Calculations on MnZn [Pm-3m] with PBEsol (remark: not the ground state) yield a volume of 13 Å³/atom. In experiments on it, the volume is 14.47 Å³/atom (diffraction).
With LDA, we obtain for SnWO5 [I4mm] (under 15 GPa pressure) a calculated band gap of 1.5 eV.
Calculations on Ca4ZrMn3O12 [Amm2] with PBE+U yield a magnetic moment of 0.1 μB/atom.
With PBEsol, we obtain for Pb2SSe [R-3m] a volume of 27 Å³/atom.
Calculations on cubic cesium lead bromide ([110] axis strained uniaxially by -3%) with PET-OMAD-S (machine-learned potential) (remark: without LO-TO splitting) yield a highest zone-center phonon of 103 cm-1.
With GFN1-xTB (tight binding), we obtain for ordered ZrS0.5Se1.5 [P3m1] (remark: doubtful: it relaxed to a cell whose proportions differ from the given one's by over 8%; without LO-TO splitting) a highest zone-center phonon of 284 cm-1.
Calculations on LaAsO4 (lanthanum arsenate) [I41/amd] with PET-OMat-S+D3(BJ) (machine-learned potential) (remark: without LO-TO splitting) yield a highest zone-center phonon of 823 cm-1.
Calculations on a sheet of Ge2CO2 (+3% biaxial strain in its plane) with PBE+D3(BJ) yield an ionization potential of 7.5 eV.